Compound; Symmetry; Case; Method; Remark; Result; measured
Nb1 O4 V1; Cmmm; pressure: 4 GPa; PBE; -; "average DOS within approximately ±0.2 eV of the Fermi level 0.555 states/eV per atom; spin polarisation of the electronic states near the Fermi level 82.41 %; largest local magnetic moment (spin contribution) 1.462 μB"; -
Br1 Cl1 Cs2 I4 Sn1; I4mm; under biaxial strain of +3% in the (001) plane; r2SCAN; doubtful; direction-averaged hole mass mh (harmonic mean) 0.964 m₀; -
B12 C2 Ga1; R-3m; -; PET-OMAD-S (machine-learned potential); -; formation energy from the elements -0.01 eV atom⁻¹; -
Al2 Ga1 Lu1 O6; R3; -; PBE; -; formation energy from the elements -2.81 eV atom⁻¹; -
Pb2ZnH6; I4/mmm; -; PBEsol; -; N(EF) 0.151 states/eV per atom; -
HoMn16Co12; I-43m; -; PBE; -; mean atomic volume 11.4 Å³ per atom; -
Mo1 Se4 W1; P-3m1; under biaxial strain of +1.5% in the (0001) plane; PBE+D3(BJ); -; perpendicular strain ε⊥ along the (0001) normal -0.577 %; -
MoAg; Cmmm; -; r2SCAN; -; formation energy from the elements 0.54 eV atom⁻¹; -
GaAlP2; P3m1; at 1.5 GPa; GFN1-xTB (tight binding); without LO-TO splitting; highest phonon wavenumber at q = 0 (without LO–TO splitting) 386 cm⁻¹; -
Mo2Se3Te; P3m1; -3% biaxial strain in the (0001) plane; HSE06; -; calculated bandgap 1.07 eV; Mo2Se3Te (alloy, P63/mmc): optical gap = 1.42 eV (1 layer, photoluminescence peak)
Bi2TlAlO6; P4/mmm; -; LDA; doubtful; average DOS within approximately ±0.2 eV of the Fermi level 0.096 states/eV per atom; -
Ag1 Cl6 Li5; P-3m1; -4.5% [1-100] uniaxial strain; PBEsol; -; "a-axis lattice constant 3.506 Å; lattice constant c 18.20 Å; ρ 2.959 g cm⁻³; mean distance to the closest neighbouring atom 2.492 Å; smallest first-neighbour distance of chlorine 2.470 Å; longest center-to-vertex distance in the Cl coordination polyhedron 2.747 Å"; -
Ga1 In2 P3; Imm2; -; rev-vdW-DF2; -; mean atomic volume 24.4 Å³ per atom; -
Al2 N6 Sc3 Y1; C2; under biaxial strain of -1% in the (001) plane; PBE; -; "direction-averaged hole mass mh (harmonic mean) 0.421 m₀; strain energy Es 3.316 meV atom⁻¹; average of the two in-plane principal stresses (tension taken as positive) -4.830 GPa"; -
InPS3; C2/m; on the lattice of AgPS3; HSE06; -; calculated minimum direct band gap 2.064 eV; -
As1 Ga2 In1 Sb2; Imm2; -; PET-OMat-S (machine-learned potential); -; bulk modulus 45 GPa; -
Ga2 Hg1 S4; I-4; in the HgGa2Se4 lattice; PBE; -; bulk modulus 22 GPa; Ga2 Hg1 S4 (defect chalcopyrite, I-4): bulk modulus = 48.1 GPa (powder, high-pressure experiment)
Pb2BiTaO6; Pmm2; -; PBE; -; calculated minimum direct band gap 1.597 eV; -
Fe2Ni; P-3m1; -; EAM (force field); -; mean atomic volume 10.9 Å³ per atom; -
cubic PbTiO3; Pm-3m; started as Pmmm; HSE06; -; calculated bandgap 2.65 eV; -
ZrTi2VC4; Pmmm; -3.6% biaxial strain in the (001) plane; r2SCAN; -; average DOS within approximately ±0.2 eV of the Fermi level 0.280 states/eV per atom; -
C1 Ge3 Pb1 Si3; Pmm2; -; LAK; -; mean atomic volume 20.7 Å³ per atom; -
zincblende ZnTe; -; (001) plane strained biaxially by +3%, remaining dimensions unchanged; PBEsol; doubtful; ε(0) 12.4; unstrained ZnTe (cubic, F-43m): static permittivity = 10.4 (300 K)
Ge2 P4 Si1; P21/m; -; LDA; -; mean atomic volume 21.9 Å³ per atom; -
2H-WTe2; P63/mmc; -; GW (G₀W₀@PBE); -; calculated bandgap 1.10 eV; WTe2 (1T', 6-layer polytype): band gap = 0.06 eV (quantum spin Hall monolayer on bilayer graphene/6H-SiC, scanning tunneling spectroscopy)
Ni3 O6 S1; R3; under biaxial strain of +1.5% in the (0001) plane; PBE; not the ground state; "a-axis lattice constant 5.025 Å; lattice constant c 13.35 Å; ρ 5.191 g cm⁻³; mean distance to the closest neighbouring atom 1.815 Å; smallest first-neighbour distance of sulfur 1.636 Å; longest center-to-vertex distance in the S coordination polyhedron 1.867 Å"; -
AlB7N8; Cm; -; HSE06@PBE; -; calculated minimum direct band gap 3.530 eV; -
Mg4SeTe3; P3m1; -; PBEsol; -; formation energy from the elements -0.91 eV atom⁻¹; -
Bi1 Hf2 Na1 O6; P4/mmm; -; PBEsol; -; calculated bandgap 1.98 eV; -
In1 Nb1 O4; P-4m2; -; GW (G₀W₀@PBE); -; calculated minimum direct band gap 3.387 eV; -
Ag2 Ge1 O4 Pb1; P-3m1; pressure: 4 GPa; PBE+D3(BJ); -; average DOS within approximately ±0.2 eV of the Fermi level 0.353 states/eV per atom; -
In1 Te1; C2/m; under biaxial strain of -1.5% in the (001) plane; PBE+D3(BJ); -; "a-axis lattice constant 12.21 Å; unit cell dimension b 4.386 Å; lattice constant c 4.852 Å; ρ 6.591 g cm⁻³; mean distance to the closest neighbouring atom 2.863 Å; smallest first-neighbour distance of tellurium 2.897 Å"; unstrained In1 Te1 (tetragonal, I4/mcm): density = 6.29 g/cm³